GW (G0W0 from HSE06) predicts that Cs3NbO8 (I-42m) has a calculated electronic band gap of 6.08 eV.
PET-OMat-S (machine-learned potential) gives Co2Cu5Ni (C2/m) a lowest zone-center optical phonon frequency (negative if imaginary) of -65.41 cm^-1.
mBEEF predicts that Bi2InSn2Tl (Cm) (remark: doubtful: it includes the strain energy of another functional's geometry) has a formation energy from the elements of 0.11 eV atom⁻¹.
HSE06 gives cadmium tin phosphide chalcopyrite (biaxial ε∥ = +1.5%, (001) plane) a calculated minimum direct band gap of 1.079 eV, a total energy per atom referenced to zero strain of 2.808 meV atom⁻¹ and a mean in-plane stress (negative in compression) of 1.246 GPa. In experiments on unstrained CdSnP2 (I-42d), the band gap is 1.14 eV.
MACE-MPA-0 (machine-learned potential) predicts that InNi2 (C2/m) has a formation energy from the elements of 0.01 eV atom⁻¹.
PBEsol+DMFT predicts that HfMn2Ni9 (P4/mmm) (-1.5% [100] uniaxial strain) has a largest local d moment surviving at long times in the paramagnet of 3.510 Bohr magnetons and a highest instantaneous on-site magnetic moment of the d electrons of 3.676 Bohr magnetons.
r2SCAN+D3(BJ) gives Ag2UO4 (Cmmm) (remark: doubtful) a hole effective mass (harmonic mean over directions) of 1.528 m_0.
HSE06 gives ordered MgPbSTe0.5Se0.5 (Pm) a volume per atom of 31.6 Å3/atom.
PBEsol predicts that Ba2SrCaSe3S (C2/m) (C2/m order with 50% unlike pairs) has an effective mass of electrons of 0.39 m_0.
PBEsol gives CrH6LiTl2 (P-3m1) a net magnetization of 0.30 Bohr magnetons per atom.
PBEsol predicts that AgAu2Pb (Cmc21) (remark: without LO-TO splitting) has a top zone-centre optical mode of 149 cm^-1.
MACE-MPA-0 (machine-learned potential) predicts that Y3Co7Ru2 (R-3m) has a volume per atom of 15.1 Å3/atom.
PET-OMat-S (machine-learned potential) predicts that Mg8SeTe7 (Fmm2) (+0.75% biaxial strain in the (100) plane) has a total energy per atom referenced to zero strain of 0.684 meV atom⁻¹ and a mean in-plane stress (negative in compression) of 0.431 GPa.
rev-vdW-DF2 gives GeMgO2 (I4mm) (remark: without LO-TO splitting) a top zone-centre optical mode of 622 cm^-1.
HSE06+D3(BJ) predicts that nitrogen (Pa-3) has a calculated electronic band gap of 9.39 eV. In experiments on N2 (Pa-3), the optical gap is 8.5 eV (film, 6 K, VUV absorption).
RS-DDH predicts that 4H-GeC (P63mc) (-4.5% uniaxial strain along [0001], other dimensions held) has a calculated minimum direct band gap of 3.667 eV.